We ran PW91 on monoclinic BaPI in No. 9 (+0.8% biaxial strain in the (010) plane) and found that its elastic strain energy is 0.652 meV atom⁻¹ and its average in-plane stress (tensile positive) is 0.348 GPa.

When unstrained ZrB2 (P6/mmm) is measured, the volume is 10.18 Å³/atom (diffraction). We ran PBE on AlB2-type zirconium diboride in No. 191 (-1.2% biaxial strain in the (0001) plane) and found that its cell volume per atom is 10.1 A^3/atom.

When tetragonal CuSr₂O₂I₂ in No. 139 (-1.6% uniaxial strain along [110]) is calculated with LDA, the cell volume per atom is 21.4 A^3/atom.

We ran PBE+D3(BJ) on trigonal selenium (+1% biaxial strain in the (0001) plane) and found that its elastic strain energy is 0.346 meV atom⁻¹ and its average in-plane stress (tensile positive) is 0.289 GPa.

When orthorhombic MnCuNaO₂ in No. 62 is calculated with PBE+U, the cell volume per atom is 13.5 A^3/atom.

We ran PBE on hollandite Ru₄RbO₈ (+1.2% biaxial strain in the (001) plane) and found that its density of states N(E) averaged over approximately E_F ± 0.4 eV is 0.662 states/eV per atom.

In experiments on unstrained SnCdLi2S4 (Pmn21), the band gap is 3.26 eV (powder, diffuse reflectance). We ran PBE0@PBE on wurtz-stannite SnCdLi₂S₄ (+3.6% biaxial strain in the (001) plane, other dimensions held) and found that its calculated smallest direct gap is 3.466 eV.

We ran MACE-MPA-0 (machine-learned potential) on trigonal MoHfCN in No. 156 (remark: without LO-TO splitting) and found that its top zone-centre optical mode is 534 cm^-1.

When a sheet of TaHfSe₄ (+1% biaxial strain in its plane) is calculated with LDA, the density of states N(E) averaged over approximately E_F ± 0.2 eV is 0.383 states/eV per atom.

We ran GFN1-xTB (tight binding) on CSi7 in P3m1 and found that its density of states N(E) averaged over approximately E_F ± 0.2 eV is 0.049 states/eV per atom.

We ran PBE+D3(BJ) on Ag2PbSiO4 in Pmmm and found that its density of states N(E) averaged over approximately E_F ± 0.2 eV is 0.204 states/eV per atom.

When monoclinic MnLi₂Si₂O₆ in No. 15 is calculated with PBE+U, the length of lattice vector a is 5.889 Å, the lattice parameter b is 9.943 Å, the length of lattice vector c is 9.336 Å and the lattice angle β of the conventional cell is 90.70 °.

We ran PBEsol on orthorhombic CuBaF₄ in No. 36 (+2% uniaxial strain along [100]) and found that its density of states N(E) averaged over approximately E_F ± 0.4 eV is 0.311 states/eV per atom and its elastic strain energy is 0.915 meV atom⁻¹.

We ran PBEsol on rhombohedral AlB₅N₆ in No. 146 (at 2 GPa) and found that its cell volume per atom is 6.5 A^3/atom.

Measurements on HfGeO4 (I41/a) at ambient pressure find a volume of 10.34 Å³/atom (diffraction). When scheelite hafnium germanate (at 20 GPa) is calculated with SevenNet-l3i5 (machine-learned potential), the cell volume per atom is 9.8 A^3/atom.

Measurements on VB2 (P6/mmm) find a volume of 7.93 Å³/atom (295 K, diffraction). We ran PBE on AlB2-type vanadium diboride and found that its cell volume per atom is 7.9 A^3/atom.

When monoclinic Ni₃PtGe₂Si₂ in No. 6 is calculated with PBEsol, the cell volume per atom is 13.3 A^3/atom.

When rhombohedral GeSi₉ in No. 160 is calculated with PBEsol, the calculated bandgap energy is 0.42 eV.

When cubic strontium copper tungstate in No. 225 is calculated with PBE, the density of states N(E) averaged over approximately E_F ± 0.2 eV is 0.400 states/eV per atom.

When a sheet of SnSSe is calculated with HSE06 (remark: doubtful), the electron affinity is 4.94 eV.

We ran LDA on antiperovskite InSc₃B in No. 221 and found that its density of states N(E) averaged over approximately E_F ± 0.2 eV is 0.979 states/eV per atom.

When monoclinic Bi₂Na₃ in No. 15 (+1.2% uniaxial strain along [100]) is calculated with SevenNet-l3i5 (machine-learned potential), the cell volume per atom is 31.8 A^3/atom.

We ran PET-OMat-S (machine-learned potential) on cubic AlNi₂Ge in No. 225 (on the lattice of Ni2MnGe) and found that its lowest optical-branch frequency at the BZ center (negative for an imaginary mode) is 143.4 cm^-1.

We ran PBE on rhombohedral calcium cyanamide in No. 166 (-2.4% uniaxial strain along [11-20]) and found that its electron effective mass m* is 0.61 m0.